Computed values

According to RS-DDH, HfTeSe4 (space group P2/m) has a calculated band gap of 1.1 eV.
At the GW (G0W0 from r2SCAN) level, CuAuAl2Te4 (space group I-4) (at 2 GPa) shows a calculated band gap of 1.9 eV.
At the LDA level, trigonal CdZn5Se4Te2 (space group P31m, No. 157) ((0001)-plane biaxial strain: +1.6%, cell clamped out of plane) shows a calculated band gap of 0.8 eV.
At the HISS+SOC level, monoclinic Y2Si2O7 (space group C2/m, No. 12) (lattice parameters set to La2Si2O7 values) shows a calculated band gap of 6.7 eV.
According to r2SCANh, trigonal Mg2BeCd3Te6 (space group P3m1, No. 156) (-1% (0001) biaxial strain) has a calculated band gap of 2.1 eV.
At the r2SCANh level, trigonal Hf2SnS2Se4 (space group P3m1, No. 156) (at p = 3 GPa) shows a calculated band gap of 1.0 eV.
At the HSE03 level, Sn4SeS3Te4 (space group Cm) shows a calculated band gap of 0.0 eV.
At the r2SCAN-L level, orthorhombic AgZn2GaS4 (space group Fmm2, No. 42) shows a calculated band gap of 1.7 eV.
According to r2SCAN, In2GaAlN4 (space group Amm2) (+1% uniaxial strain along [100], other dimensions held) has a calculated band gap of 1.0 eV.
At the HSE06 level, orthorhombic Cs3KRb2Se6 (space group Imm2, No. 44) (lattice parameters set to Cs3KRb2S6 values) shows a calculated band gap of 2.3 eV.
At the r2SCAN+rVV10 level, Ni2AgSn (space group Ama2) (at 4 GPa) shows a calculated band gap of 0.0 eV.
At the HSE06 level, MgCu2In2S5 (space group Cc) shows a calculated band gap of 1.4 eV.
According to GW (G0W0 from r2SCAN), monoclinic ordered CaS0.8Se0.2 (space group C2/m, No. 12) has a calculated band gap of 4.3 eV.
According to HSE06, monoclinic Y2ZnSnO6 (space group C2/m, No. 12) (at p = 7.5 GPa) has a calculated band gap of 4.6 eV.
At the rVV10 level, alpha-O (space group C2/m, No. 12) (-3% (100) biaxial strain) shows a calculated band gap of 1.0 eV.
According to HSE06, V8CrMo (space group C2/m) has a calculated band gap of 0.0 eV.
At the DD-r2SCANH level, monoclinic C14H4Se12 (space group P21, No. 4) shows a calculated band gap of 2.6 eV.
At the HSEsol level, rhombohedral Nb7Ni (space group R-3m, No. 166) (lattice parameters set to Nb7Pt values) shows a calculated band gap of 0.0 eV.
According to HSE12s, cubic InNiSb (space group F-43m, No. 216) has a calculated band gap of 0.0 eV.
According to HSE06, Nb8Sn3AuC4 (space group Imm2) (at 3 GPa) has a calculated band gap of 0.0 eV.
According to r2SCAN, hexagonal HgScAu (space group P-62m, No. 189) has a calculated band gap of 0.0 eV.
At the SCAN level, Ag2CuSiO4 (space group I-4) shows a calculated band gap of 0.0 eV.
At the LDA level, thortveitite-type In2Si2O7 (uniaxial strain ε = -0.8% along [001]) shows a calculated band gap of 2.8 eV.
At the HSE06 level, tetragonal ordered Mo0.5W0.5Si2 (space group P4/nmm, No. 129) (-1% (001) biaxial strain) shows a calculated band gap of 0.0 eV.
At the TASK level, rhombohedral COS (space group R3m, No. 160) shows a calculated band gap of 6.1 eV.
At the HISS level, trigonal WTiCo8Al2 (space group P3m1, No. 156) shows a calculated band gap of 0.0 eV.
At the OFR2 level, MnAl (space group Pm-3m) shows a calculated band gap of 0.0 eV.
According to r2SCAN, VAu (space group P21/m) has a calculated band gap of 0.0 eV.
According to HSE06, trigonal In2Al4As5Bi (space group P3m1, No. 156) (-2.25% (0001) biaxial strain) has a calculated band gap of 0.4 eV.
At the DD-RSH-CAM level, trigonal Sr3Al3Ge2TaO14 (space group P321, No. 150) shows a calculated band gap of 8.0 eV.
At the HSE06 level, tetragonal RbNbO3 (space group P4mm, No. 99) shows a calculated band gap of 3.1 eV.
At the HSE06 level, 2H-WSe2 (strained +2.25% in shear between [1-100] and [11-20]) shows a calculated band gap of 1.5 eV. When unstrained WSe2 (2H, P63/mmc) is measured, the band gap is 1.2 eV.